{"formula": "Al4PtNiCo6Ir4", "sg": "Fmmm, orthorhombic", "xc": "MACE-MPA-0 (machine-learned potential)", "average volume per atom [Å3/atom]": 13}
{"formula": "Zr2Co2Al", "sg": "Immm", "case": "(010) surface, 13.0 Å film", "xc": "r2SCAN+rVV10", "density of states within about 0.2 eV of the Fermi energy [states/eV per atom]": 0.786}
{"formula": "Au2NiMg4", "sg": "R-3m, rhombohedral", "xc": "r2SCAN meta-GGA", "unit cell dimension a [Å]": 4.476, "length of lattice vector c [Å]": 21.77}
{"formula": "ZnHgCd2S4", "sg": "Pm, monoclinic", "xc": "HSE06 hybrid DFT", "computed largest eigenvalue gap in the neighborhood of the Fermi level [eV]": 1.790, "computed HOMO-LUMO gap [eV]": 1.790}
{"formula": "In7GaP4As4", "sg": "Pmm2", "case": "neutral O interstitial, 32-atom cell, from the pure elements", "xc": "MACE-MPA-0+D3(BJ) (machine-learned potential)", "formation enthalpy [eV]": -1.6}
{"formula": "NaCl-type SrS (110) surface", "case": "film thickness 8.4 Å", "xc": "DFT (PBEsol)", "surface energy per unit area [J m-2]": 0.9}
{"formula": "Pd2P (110) surface", "sg": "Cmc2_1, orthorhombic", "case": "film thickness 7.9 Å", "xc": "HSE06 hybrid DFT", "density of states within about 0.2 eV of the Fermi energy [states/eV per atom]": 0.356}
{"formula": "GaIn2As3", "sg": "P2_1, monoclinic", "case": "Si-on-Ga substitution (Si_Ga), 1 in every 4 substituted", "xc": "r2SCAN meta-GGA", "unit cell dimension a [Å]": 6.011, "b [Å]": 5.979, "length of lattice vector c [Å]": 9.368, "average bond length at the dopant site (4 nearest neighbors) [Å]": 2.409, "ΔV_atom/V_atom [%]": 0.684}
{"formula": "AlAg", "sg": "Pmmn, orthorhombic", "case": "neutral Ag vacancy defect (Vac_Ag), cell size N_atoms = 32", "xc": "r2SCAN meta-GGA", "density of states within about 0.4 eV of the Fermi energy [states/eV per atom]": 0.251}
{"formula": "InNa4Br5 (100) surface", "sg": "I4/m, tetragonal", "case": "film thickness 19.2 Å", "xc": "sX-LDA", "computed lowest direct band-gap energy E_dir [eV]": 2.917}
{"formula": "Cu2GeS3 (010) surface", "sg": "Fdd2, orthorhombic", "case": "film thickness 5.6 Å", "xc": "HSE06 hybrid DFT", "computed VBM–CBM gap [eV]": 0.7, "measured": "bulk Cu2GeS3 (Cc): band gap 1.65 eV (powder, 295 K, quantum-efficiency edge)"}
{"formula": "Pb2FeLiO6", "sg": "R3, rhombohedral", "xc": "MS0", "density of states within about 0.4 eV of the Fermi energy [states/eV per atom]": 0.164, "spin polarisation near the Fermi level [%]": -70.89, "largest local spin magnetic moment μ_spin [μB]": 1.054}
{"formula": "Mo4S4SeTe3", "sg": "Cm, monoclinic", "case": "neutral Te on the Mo site (Te_Mo) (next to 4 S and 2 Te), cell size N_atoms = 24", "xc": "r2SCAN+D3(BJ)", "average outward breathing displacement of the defect's nearest neighbours [Å]": 0.198, "maximum atomic displacement in the host lattice [Å]": 0.386}
{"formula": "Al5GaSrBa4", "sg": "P-6m2, hexagonal", "case": "neutral Al vacancy defect (Vac_Al) (3-fold site), cell size N_atoms = 33", "xc": "r2SCAN meta-GGA", "average outward breathing displacement of the defect's nearest neighbours [Å]": -0.072, "maximum atomic displacement in the host lattice [Å]": 0.139}
{"formula": "HfTaSnS6", "sg": "P3m1", "case": "Se substituting for S (site 3 of 6), 1 in 24", "xc": "rVV10", "ΔE_sub [eV]": 0.5}
{"formula": "WTaN2", "sg": "Cmc2_1, orthorhombic", "xc": "r2SCAN meta-GGA", "computed VBM–CBM gap [eV]": 0.0}
{"formula": "BaPd2GeAs", "sg": "I4/mmm", "case": "(100) surface, 8.8 Å film", "xc": "HSE06 hybrid DFT", "computed VBM–CBM gap [eV]": 0.0}
{"formula": "Y5Te (110) surface", "sg": "P4/mmm, tetragonal", "case": "film thickness 8.0 Å", "xc": "PET-OMat-S (machine-learned potential)", "surface energy per unit area [J m-2]": 0.7}
{"formula": "In4HgP4S (11-20) surface", "sg": "R3m, rhombohedral", "case": "film thickness 6.2 Å", "xc": "HSE06 hybrid DFT", "computed VBM–CBM gap [eV]": 1.5}
{"formula": "GaZnMg6", "sg": "Fmmm, orthorhombic", "case": "Au-on-Mg substitution (Au_Mg) (next to 2 Ga, 8 Mg and 2 Zn), 1 in every 24 substituted", "xc": "r2SCAN meta-GGA", "ΔE_sub [eV]": -0.9}
{"formula": "NiFe4Mn2", "sg": "Imm2, orthorhombic", "xc": "PBEsol+DMFT", "largest long-lived d-shell local moment in the paramagnetic state [μB]": 3.314, "largest equal-time local magnetic moment of any d shell [μB]": 3.534}
{"formula": "GaIn3P2Sb2", "sg": "R3m, rhombohedral", "xc": "r2SCAN+SOC", "density of states within about 0.4 eV of the Fermi energy [states/eV per atom]": 0.030}
{"formula": "BeO", "sg": "P63/m", "case": "(0001) surface, 8.3 Å film", "xc": "HSE06 hybrid DFT", "computed lowest direct band-gap energy E_dir [eV]": 7.628, "measured": "bulk BeO (P63mc): band gap 10.59 eV (ground-state structure, not zinc-blende)"}
{"formula": "Ni7Ca3B2", "sg": "C2/m, monoclinic", "case": "Ag-on-Ni substitution (Ag_Ni) (12-fold site), 1 in every 21 substituted", "xc": "HSE06 hybrid DFT", "ΔE_sub [eV]": 1.1}
{"formula": "ScHfIr2", "sg": "I4/mmm", "case": "(100) surface, 6.6 Å film", "xc": "HSE06 hybrid DFT", "remark": "doubtful: it includes the strain energy of another functional's geometry", "surface energy per unit area [J m-2]": 2.1}
{"formula": "IrCuB", "sg": "Fdd2", "case": "(100) surface, 8.6 Å film", "xc": "PET-MAD-S 1.6 (machine-learned potential)", "surface energy per unit area [J m-2]": 2.2}
{"formula": "SnTe2", "sg": "P-3m1", "case": "(0001) surface, 5.7 Å film", "xc": "HISS", "remark": "doubtful", "electron affinity χ [eV]": 5.6}
{"formula": "SnCu2MgTe4", "sg": "P-42m, tetragonal", "xc": "DFT (PBEsol)", "formation enthalpy [eV atom⁻¹]": -0.3}
{"formula": "NiCl2", "sg": "P6_3mc, hexagonal", "xc": "PBEsol+SOC", "largest local spin magnetic moment μ_spin [μB]": 1.421, "largest magnitude of the atomic orbital moment μ_L [μB]": 0.126, "measured": "NiCl2 (R-3m): ordered moment 2.11 μB (for Ni)"}
{"formula": "Ga8As5Sb3", "sg": "Pmm2", "xc": "r2SCAN meta-GGA", "computed largest eigenvalue gap in the neighborhood of the Fermi level [eV]": 0.291, "computed HOMO-LUMO gap [eV]": 0.291}
{"formula": "RhNb (010) surface", "sg": "P2_1/m, monoclinic", "case": "film thickness 9.1 Å", "xc": "DFT (PBEsol)", "density of states within about 0.2 eV of the Fermi energy [states/eV per atom]": 1.171}
{"formula": "Zr2N2O", "sg": "I4/mmm, tetragonal", "case": "neutral native Zr interstitial (Zr_i), cell size N_atoms = 25", "xc": "DFT-LDA", "remark": "doubtful: the moment doesn't fit the electron count, so bands are partly filled on this k-mesh", "M_tot per cell [μB]": 1.375, "largest local spin magnetic moment μ_spin [μB]": 0.815}